| Compound | Symmetry | System | measured | Method | Remark | Ionization energy [eV] |
|---|---|---|---|---|---|---|
| wurtzite InN | P63mc | (11-20) surface, 7.0 Å film | - | PBE | - | 5.3 |
| ZrSSe | - | two-dimensional crystal | - | SCAN | doubtful | 6.2 |
| Sb | - | (0001)-oriented film, roughly 7 angstroms thick | - | revPBE | - | 4.0 |
| tetragonal In2GaAs3(100) surface | I-4m2 | 8.4 Å slab | - | PW91 | - | 4.9 |
| rhombohedral Al2AsSb(11-20) surface | R3m | 8.5 Å slab | - | PBE0@PBE | - | 5.7 |
| α-Sn(111) surface | - | hydrogen-terminated film, 11.3 Å thick | - | revPBE+D3(BJ) | - | 4.5 |
| rhombohedral GeSiCSn(11-20) surface | R3m | 7.5 Å slab | - | PBE | - | 4.5 |
| cristobalite-like GeSe2(110) surface | I-42d | 12.2 Å slab | - | PBEsol | - | 6.1 |
| PbO | Pmn21 | sheet, 1 layer | - | r2SCAN+D3(BJ) | - | 4.9 |
| MgZn2O3 | Imm2 | (010) surface, 4.9 Å film | - | PBE | - | 5.9 |
| rhombohedral GeSb2S2Te2 | R3m | two-dimensional crystal, 2L | - | rSCAN | doubtful | 4.1 |
| LiZnP | - | (110)-oriented film, roughly 14 Å in thickness, outermost Li sites occupied by Cu | - | PBE | - | 4.7 |
| Cu2O | Pn-3m | (111) surface, 7.5 Å film | ionisation energy 5.78 eV ((111) face, 90 K, 6 eV laser photoemission) | LDA | - | 5.3 |
| monoclinic Si2GeN4(010) surface | P2_1/m | 6.0 Å slab | - | PBE+D3 | - | 6.2 |
| zincblende HgSe(110) surface | - | 19.9 Å slab | HgSe (F-43m): ionisation energy 5.8 eV (photoelectric threshold) | HSE06+D3(BJ) | - | 5.8 |
| BiSb3Te4Se2 | - | two-dimensional crystal | - | HSEsol | doubtful | 5.6 |
| trigonal SnO2(0001) surface | P3_121 | 6.3 Å slab | SnO2 (P42/mnm): ionisation energy 7.9 eV | r2SCAN | - | 8.2 |
| rhombohedral Sn4GeSeTe4(11-20) surface | R3m | 4.3 Å slab | - | WC | - | 4.7 |
| trigonal Si3Ge2Sn(11-20) surface | P3m1 | hydrogen-terminated film, 8.1 Å thick | - | PBEsol | - | 4.6 |
| rocksalt MgO(001) surface | - | 12.7 Å slab | MgO (Fm-3m): ionisation energy 6.7 eV (MIES) | PBE | - | 5.2 |
| tetragonal NaZnSb(100) surface | P4/nmm | 8.8 Å slab | - | PBEsol | - | 3.4 |
| ferroelectric LiTaO3(11-20) surface | - | 7.7 Å slab | - | vdW-DF-C09 | - | 7.0 |
| rock-salt MgS | Fm-3m | (110) surface, 9.2 Å film | - | PBEsol | - | 5.0 |
| rhombohedral Sc2Se2Te | R-3m | two-dimensional crystal, 3L | - | r2SCAN | - | 6.0 |
| Rb2S | - | (111)-oriented film, roughly 9 Å in thickness, outermost Rb sites occupied by K | - | r2SCAN | - | 3.4 |
| fluorite SrF2(110) surface | Fm-3m | 6.0 Å slab | SrF2 (Fm-3m): ionisation energy 10.96 eV (printed as work function, counted from valence band top) | PBEsol | - | 6.2 |
| monoclinic W2MoS6 | Cm | two-dimensional crystal, 3L | - | rVV10 | doubtful | 5.4 |
| 4H-CdI2 | P63mc | sheet, 1 layer | - | PBE+D3(BJ) | - | 6.3 |
| rhombohedral InGaAsSb(11-20) surface | R3m | 8.8 Å slab | - | HSE06 | - | 5.1 |
| trigonal Ga2NP(11-20) surface | P3m1 | 3.6 Å slab | - | PW91 | - | 5.4 |
| CuPt-ordered Ga2PAs(11-20) surface | - | 6.0 Å slab | - | WC | - | 5.2 |
| zincblende SiGe(110) surface | F-43m | hydrogen-terminated film, 9.8 Å thick | - | PBE0@PBE | - | 5.2 |